Simulation summary

Compound	Symmetry	Case	Theory	V/N [Å^3/atom]	observed
In2Ge	P-3m1	-	r2SCAN	25	-
LiSbF6	R-3, rhombohedral	-	r2SCAN	13	-
Sc2SbTe5	P2/m, monoclinic	-	r2SCAN+rVV10	32	-
ZnGa2S4	Imma	-	r2SCAN	18	-
RuRe2O6	P42/mnm	-	r2SCAN	11	-
Cr3N2	I4/mmm	-	r2SCAN+rVV10	10	-
Tl2MoSe4	C2	-	r2SCAN	29	-
RuRhBiO6	P2_1/m, monoclinic	no spin	r2SCAN+rVV10	12	-
InTi4N5	C2/m	-	r2SCAN	11	-
K2NiF4-type HfSr2O4	-	-	r2SCAN	15	-
YMnO3	P63cm	-	r2SCAN+U	12	volume = 12.52 Å³/atom (200 K, diffraction)
Zr3C	R3, rhombohedral	-	r2SCAN	19	-